Formula & Space group & Case & Method & Remark & Result & measured \\
\hline
α-zinc phosphide & P4$_2$/nmc & -1% (100) biaxial strain & PBE0@PBE & - & computed smallest direct gap 1.621 eV & unstrained Zn3P2 (P42/nmc): band gap = 1.5 eV \\
HfSiC$_2$ & Pmm2 & - & rev-vdW-DF2 & - & density of states within about 0.2 eV of the Fermi level 0.372 states/eV per atom & - \\
NbTaSiGe & Pmmm & - & PBE & - & density 9.452 g/cm³; mean distance to the nearest neighbour 2.629 Å; lattice constant a 3.556 Å; lattice constant b 3.873 Å; lattice constant c 4.778 Å; mean distance from the Ta site to its 12 nearest neighbours 2.894 Å & - \\
TaVO$_5$ & P2$_1$/m & +3% (010) biaxial strain & PET-OMat-S (machine-learned potential) & - & volume 13.9 Å³ per atom & unstrained TaVO5 (Pnma): volume = 16.19 Å³/atom (diffraction) \\
beta-copper(I) tetraiodomercurate(II) & - & uniaxially strained by +2.4% along [110] & HSE06 & - & computed band gap 1.73 eV & Cu2HgI4 (I-42m): band gap = 1.96 eV (film, optical measurement) \\
SnSiGe$_2$ & P3m1 & - & LDA & - & lattice constant a 4.082 Å; lattice constant c 6.740 Å; density 4.987 g/cm³; mean distance to the nearest neighbour 2.454 Å; shortest distance from Si to its first shell of neighbours 2.399 Å; longest distance from Si to its first shell of neighbours 2.534 Å & - \\
FeAg & P4/mmm & - & rSCAN & - & volume 14.9 Å³ per atom & - \\
rhombohedral KNbO3 & R3m & - & r2SCAN & - & volume 13.0 Å³ per atom & KNbO3 (P4mm): volume = 12.98 Å³/atom (diffraction) \\
HgZn7SeTe7 & Pm & +2% uniaxial strain along [001] & r2SCAN & - & volume 28.9 Å³ per atom & - \\
ZrPtS$_4$ & P2/m & +1.6% (100) biaxial strain & PBE+D3(BJ) & - & computed smallest direct gap 0.831 eV & - \\
PbSrTiZrO$_6$ & F$\bar{4}$3m & in the BaSrTiZrO$_6$ lattice & HSE06 & - & computed band gap 3.95 eV & - \\
GeSi$_3$O$_8$ & P3 & uniaxially strained by -1.5% along [1$\bar{1}$00] & PET-OMat-S (machine-learned potential) & - & energy relative to the unstrained cell -8.021 meV/atom; uniaxial stress, positive in tension -1.096 GPa & - \\
Pb4Ge3Sn & R3m & - & PET-MAD-S 1.6 (machine-learned potential) & - & elastic constant C44 14.16 GPa; Poisson's ratio (Hill average) 0.329; longitudinal speed of sound in a polycrystal 2.995 km/s; transverse speed of sound in a polycrystal 1.513 km/s; elastic Debye temperature 156.3 K & - \\
MoSSe & - & two-dimensional (2D) nanosheet & Stillinger-Weber (force field) & - & mean in-plane Young's modulus of the sheet 96.67 N/m & - \\
NaLaZr$_2$O$_6$ & Pmma & ordered Pmma structure with 67% unlike-atom pairs & PBEsol & - & hole mass (harmonic mean over directions) 1.772 m_e; highest zone-centre vibration of the computed cell 784.2 cm⁻¹; energy relative to the Imm2 order -11.35 meV/atom & - \\
Ga2Ta3 & P4/mbm & - & PBEsol & - & energy of formation -0.32 eV per atom & - \\
MnCoNi & I4mm & - & PBEsol & - & volume 10.6 Å³ per atom & - \\
MnFe$_2$Au & Pmm2 & - & LDA & not the ground state & density of states within about 0.2 eV of the Fermi level 0.970 states/eV per atom; mean Fermi velocity 2.570 10⁵ m/s; spin polarisation near the Fermi level -43.88 %; largest spin moment on one atom 3.409 μB & - \\
Ga$_4$AlN$_5$ & R3m & - & PET-MAD-S 1.6 (machine-learned potential) & - & shear modulus (Hill average) 114.8 GPa; Young's modulus (Hill average) 287.5 GPa; elastic constant C11 382.0 GPa; elastic constant C12 116.3 GPa; elastic constant C13 81.00 GPa; elastic constant C33 416.2 GPa & - \\
Li$_2$InAlSe$_4$ & I$\bar{4}$ & - & PET-MAD-S 1.6 (machine-learned potential) & - & shear modulus (Hill average) 17.60 GPa; Young's modulus (Hill average) 45.37 GPa; elastic constant C11 49.70 GPa; elastic constant C12 24.07 GPa; elastic constant C13 30.84 GPa; elastic constant C33 53.04 GPa & - \\
HfWTi$_2$Si$_4$ & Pm & uniaxially strained by +0.8% along [100] & PET-MAD-S 1.6 (machine-learned potential) & - & volume 15.0 Å³ per atom & - \\
GaAl$_7$P$_8$ & Pm & uniaxially strained by -1% along [010] & r2SCAN & - & lowest optical phonon at the zone centre (negative if imaginary) 99.18 cm⁻¹; mean electronic relative permittivity 7.612; long-wavelength refractive index (mean over directions) 2.759 & - \\
SnGeS$_2$ & P4/mmm & - & PBEsol & - & energy of formation -0.34 eV per atom & - \\
WSSe & Cm & +1.6% biaxial strain in (100), no Poisson relaxation & LDA & - & computed band gap 0.66 eV & WSSe (P3m1): optical gap = 1.9 eV (film, 1 layer, 0 K, photoluminescence) \\